Simulation summary

## cubic SrHfO3 (space group Pm-3m), at 5 GPa
PET-OMat-S (machine-learned potential) results
mean atomic volume: 14 Å³ per atom

## orthorhombic HfTaSi2 (space group Pmmm, No. 47)
DFT (PBE) results
mean atomic volume: 17 Å³ per atom

## NaZnF3 (space group Pnma)
DFT (LDA) results
mean atomic volume: 11 Å³ per atom
experimental value: volume = 11.72 Å³/atom (293 K, diffraction)

## epsilon-Cu3Sn (space group Pmmn)
DFT (r2SCAN) results
mean atomic volume: 14 Å³ per atom
experimental value: volume = 14.05 Å³/atom (diffraction)

## tetragonal lead zirconium oxide (PbZrO3) (space group P4mm, No. 99), (001)-plane biaxial strain: +1.5%
DFT (LDA) results
mean atomic volume: 14 Å³ per atom
experimental value: unstrained PbZrO3 (Pbam): volume = 14.27 Å³/atom (100 K, diffraction)

## AgIn2Bi (space group P4/mmm)
PET-OMat-S (machine-learned potential) results
mean atomic volume: 26 Å³ per atom

## orthorhombic PbCdSSe (space group Pmm2, No. 25)
DFT (PBEsol) results
mean atomic volume: 25 Å³ per atom

## hexagonal TaPbSe2 (space group P-6m2, No. 187)
DFT (PBE) results
mean atomic volume: 25 Å³ per atom
experimental value: volume = 23.96 Å³/atom (diffraction)

## trigonal InBN2 (space group P3m1, No. 156)
DFT (PBEsol) results
mean atomic volume: 10 Å³ per atom

## trigonal CdHgTe2 (space group P3m1, No. 156)
PW91 results
mean atomic volume: 37 Å³ per atom

## monoclinic W3MoSi8 (space group C2/m, No. 12), at p = 5 GPa
DFT (PBE) results
mean atomic volume: 13 Å³ per atom

## skutterudite iron triantimonide, uniaxially strained by -1.6% along [111]
MACE-MPA-0 (machine-learned potential) results
mean atomic volume: 24 Å³ per atom

## cubic lanthanum hexaboride (LaB6) (space group Pm-3m, No. 221), at p = 4 GPa
DFT (r2SCAN) results
mean atomic volume: 10 Å³ per atom
experimental value: LaB6 (Pm-3m) at ambient pressure: volume = 10.26 Å³/atom (diffraction)

## tetragonal AuTlSe2 (space group I-4m2, No. 119), (001)-plane biaxial strain: -1%
DFT (PBEsol) results
mean atomic volume: 24 Å³ per atom

## SrInVO4 (space group I4mm)
DFT (PBEsol) results
mean atomic volume: 13 Å³ per atom

## cristobalite-like boron arsenate, uniaxially strained by +1% along [110]
DFT (PBE) results
mean atomic volume: 12 Å³ per atom
experimental value: unstrained BAsO4 (I-4): volume = 11.26 Å³/atom (diffraction)

## zinc-blende aluminium arsenide, at p = 2 GPa
GFN1-xTB (tight binding) results
mean atomic volume: 21 Å³ per atom
experimental value: AlAs (F-43m) at ambient pressure: volume = 22.67 Å³/atom (diffraction)

## ScB2N3 (space group C2/m)
rVV10 results
mean atomic volume: 9 Å³ per atom

## Ta2N2PCl (space group Pc)
PET-OMAD-S (machine-learned potential) results
mean atomic volume: 14 Å³ per atom

## trigonal Hg2Zn6S7Se (space group P3m1, No. 156)
Stillinger-Weber (force field) results
mean atomic volume: 21 Å³ per atom

## tetragonal LiAgO (space group I4/mmm, No. 139), relaxed from I-4m2
DFT (r2SCAN) results
mean atomic volume: 13 Å³ per atom

## rhombohedral zinc germanium dinitride (ZnGeN2) (space group R3m, No. 160), at p = 12 GPa
PET-OMat-S (machine-learned potential) results
mean atomic volume: 11 Å³ per atom
experimental value: ZnGeN2 (Pna21) at ambient pressure: volume = 11.40 Å³/atom (diffraction)

## rhombohedral Y2Sc2InN5 (space group R3m, No. 160)
DFT (PBEsol) results
mean atomic volume: 13 Å³ per atom

## cubic Li2PdIn (space group F-43m, No. 216), uniaxially strained by +2% along [111]
PET-OMat-S (machine-learned potential) results
mean atomic volume: 17 Å³ per atom

## monoclinic Cs2AgCuO2 (space group C2/m, No. 12)
DFT (PBEsol) results
mean atomic volume: 27 Å³ per atom

## tetragonal MgCu3S4 (space group P4mm, No. 99), at p = 8 GPa
DFT (PBE) results
mean atomic volume: 16 Å³ per atom

## Ru4AsP (space group P4mm)
LAK results
mean atomic volume: 15 Å³ per atom

## CoPt3Cu3 (space group Imm2), +2.25% biaxial strain in the (001) plane
EAM (force field) results
mean atomic volume: 13 Å³ per atom

## KAuSeO6 (space group P312), at 12 GPa
SevenNet-0 (machine-learned potential) results
mean atomic volume: 13 Å³ per atom

## orthorhombic Pd3Au2InSn2 (space group Pmm2, No. 25)
DFT (PBEsol) results
mean atomic volume: 18 Å³ per atom

## orthorhombic InGaTe2 (space group I222, No. 23), (001)-plane biaxial strain: +0.8%
MACE-MPA-0 (machine-learned potential) results
mean atomic volume: 32 Å³ per atom

## orthorhombic Pb2SSe (space group Amm2, No. 38)
rVV10 results
mean atomic volume: 28 Å³ per atom